First-principles data

crystal & space group & case & functional & result & experimental value \\
\hline
wurtzite CdSe & - & -2% biaxial strain parallel to (0001) & PET-OMat-S (machine-learned potential) & E$_{strained}$ − E$_{unstrained}$ 6.010 meV atom⁻¹; mean in-plane stress (negative in compression) -1.594 GPa & - \\
B2NAs & P-4m2 & at 6 GPa & B3LYP & calculated minimum direct energy gap 1.531 eV & - \\
bcc Sn & Im-3m & - & PBEsol & calculated electronic band gap 0.00 eV & Sn (α (gray tin), Fd-3m): band gap = 0.0 eV (zero-gap) \\
ordered Ge$_{0.25}$Si$_{0.75}$ & Fmm2 & [100] axis strained by +2%, remaining dimensions unchanged & PET-OMat-S (machine-learned potential) & E$_{strained}$ − E$_{unstrained}$ 4.506 meV atom⁻¹; uniaxial stress (+ tensile, − compressive) 3.169 GPa & - \\
HNa & Fm-3m & - & PBEsol & bulk modulus B 24 GPa & bulk modulus = 19 GPa (NaCl) \\
InNaO$_2$ & R-3m & -0.75% strain applied along the [0001] axis & PBE+D4 & E$_{strained}$ − E$_{unstrained}$ 0.365 meV atom⁻¹; uniaxial stress (+ tensile, − compressive) -0.973 GPa & - \\
stishovite (O$_2$Si) & - & at a pressure of 5 GPa & rigid-ion Morse (force field) & mean atomic volume 8.2 Å³ per atom & O2Si (P42/mnm) at ambient pressure: volume = 7.79 Å³/atom (diffraction) \\
marcasite FeTe$_2$ & - & - & PBEsol & mean atomic volume 20.6 Å³ per atom & volume = 21.44 Å³/atom (diffraction) \\
C$_2$SiZr & P3m1 & -3% biaxial strain parallel to (0001) & PBEsol & bulk modulus B 184 GPa & - \\
ZrPtGe & F-43m & -2% uniaxial strain along [110] & PW91 & E$_{strained}$ − E$_{unstrained}$ 4.057 meV atom⁻¹; uniaxial stress (+ tensile, − compressive) -3.205 GPa & - \\
ordered Si$_{0.5}$Sn$_{0.5}$ & P6$_3$mc & +2.25% biaxial strain parallel to (0001) & r2SCAN & mean atomic volume 28.2 Å³ per atom & - \\
GaAlP2 & P3m1 & +2% uniaxial strain along [0001] & PBEsol & v$_t$ (polycrystal) 3.867 km/s; Debye temperature from elastic wave velocities 466.8 K & - \\
zinc-blende Si$_{0.5}$Ge$_{0.5}$ & F-43m & (001) biaxial strain, ε$_∥$ = -1.5%, ε$_⊥$ = 0 & r2SCAN & CBM effective mass 0.26 m_0 & - \\
ScCu & Pm-3m & on the lattice of ScAu & PET-OMAD-S (machine-learned potential) & bulk modulus B 56 GPa & - \\
AgLa & Pm-3m & - & LDA & density of states within about 0.2 eV of the Fermi energy 1.056 states/eV per atom; mean Fermi speed 4.872 10⁵ m/s; isotropically averaged Drude plasma energy 5.442 eV; direction-averaged resistivity scaling figure of merit (ρ$_{0λ}$) 9.429 10⁻¹⁶ Ω m² & - \\
Pb$_3$ScSe$_4$ & Pm-3m & - & PBEsol & bulk modulus B 58 GPa & - \\
matlockite-type FIPb & - & - & PET-OMAD-S (machine-learned potential) & bulk modulus B 15 GPa & - \\
Al$_2$N$_4$ScY & R3m & - & PBEsol & bulk modulus B 213 GPa & - \\
CaSb$_2$Zn$_2$ & P-3m1 & at a pressure of 3 GPa & r2SCAN & mean atomic volume 24.2 Å³ per atom & CaSb2Zn2 (P-3m1) at ambient pressure: volume = 25.50 Å³/atom (diffraction) \\
N$_2$SiZn & R3m & +0.75% biaxial strain parallel to (0001) & PBE+D3(BJ) & mean atomic volume 10.6 Å³ per atom & - \\
CdCl2-type CdBr2 & R-3m & +4.5% uniaxial strain along [11-20] & HSE06@PBE & calculated minimum direct energy gap 3.783 eV & unstrained CdBr2 (R-3m): band gap = 4.5 eV \\
CaCuO$_2$ & P4/mmm & at a pressure of 20 GPa & PBEsol & mean atomic volume 10.1 Å³ per atom & - \\
AuF$_4$K & I4/mcm & at the lattice parameters of KBrF$_4$ & LAK & calculated minimum direct energy gap 2.989 eV & - \\
B$_3$InN$_4$ & P-43m & (001) biaxial strain, ε$_∥$ = +1.5%, ε$_⊥$ = 0 & GW (G0W0@PBE) & calculated minimum direct energy gap 4.354 eV & - \\